DFT results

| Compound | Space group | Case | Theory | Remark | Result | measured |
|---|---|---|---|---|---|---|
| InSb2S4Cl | C2/m | - | r2SCAN+rVV10 | - | mean atomic volume 22.9 Å3/atom | - |
| Mg3BN3 | P4/mmm | - | phonons at Γ and the response to a field (r2SCAN) | - | AMSET input static dielectric constant ε$_0$ 13.2; effective polar optical phonon energy 66 meV | - |
| cubic perovskite NiCaH$_3$ | - | (110)-oriented surface, NM calculation | DFT-r2SCAN | - | work function φ 3.39 eV | - |
| CaAlZr6N8 | R3m | - | DFT-r2SCAN | - | magnetic moment 0.00 μB/atom | - |
| Be$_2$AcSmO$_5$ | #14 | (100)-oriented surface | DFT-r2SCAN | - | E$_{surf}$ 1.11 J/m2 | - |
| GaLuO$_3$ | #194 | - | DFT-r2SCAN | - | formation energy per atom -2.97 eV per atom | - |
| Bi$_4$Pb$_7$Te$_{13}$ | #2 | - | r2SCAN+rVV10 | - | crystallographic density D$_x$ 7.68 g/cc; decomposition energy ΔE$_d$ (compound minus competing phases) 35 meV atom⁻¹; E$_{coh}$ 3.05 eV per atom | - |
| TlPF6 | R-3m | - | r2SCAN+rVV10 | - | mean atomic volume 14.2 Å3/atom | TlPF6 (Pa-3): volume 15.64 Å³/atom (diffraction) |
| Sc$_4$NiN$_3$ | #63 | - | DFT-r2SCAN | - | crystallographic density D$_x$ 4.63 g/cc; decomposition energy ΔE$_d$ (compound minus competing phases) 51 meV atom⁻¹; E$_{coh}$ 6.08 eV per atom; total DOS at the Fermi energy 0.23 per eV per atom | - |
| TaSn$_3$Zn$_4$N$_8$ | #8 | - | DFT-r2SCAN | - | computed electronic band gap 0.00 eV | - |
| Sc$_4$Nd$_3$CaTe$_8$ | #186 | - | DFT-r2SCAN | - | crystallographic density D$_x$ 6.05 g/cc; decomposition energy ΔE$_d$ (compound minus competing phases) 27 meV atom⁻¹; total DOS at the Fermi energy 0.37 per eV per atom | - |
| RbAlTe2 | I4/mcm | - | r2SCAN+rVV10 | - | mean atomic volume 33.7 Å3/atom | - |
| Ta$_3$Al$_2$CoSr$_6$O$_{18}$ | #71 | (011)-oriented surface, NM calculation | r2SCAN+rVV10 | may be polar | E$_{surf}$ 2.51 J/m2 | - |
| BaW6Br3Cl11 | R3 | temperature: 300 | Boltzmann equation in the hybrid HSE06 | relaxed again to a c axis 7% longer than its try's | directionally averaged HSE06 κ$_L$ at 300 K 0.27 W m⁻¹ K⁻¹; smallest eigenvalue of κ$_{lat}$ (HSE06, phonon BTE, T = 300 K) 0.27 W m⁻¹ K⁻¹; κ$_{ph}$ anisotropy ratio (max/min, 300 K, HSE06-BTE) 1.00; phonon ⟨Γ/ω⟩ at 300 K (HSE06, BTE) 3.28 %; HSE06 BTE fraction of phonon thermal conductivity arising from intermode tunneling at 300 K 38.58 % | - |
| CdHgMg$_2$S$_4$ | #121 | - | DFT-r2SCAN | - | formation energy per atom -1.08 eV per atom | - |
| cadmium silicon arsenide | #112 | (110)-oriented surface | r2SCAN+rVV10 | - | E$_{surf}$ 0.68 J/m2 | - |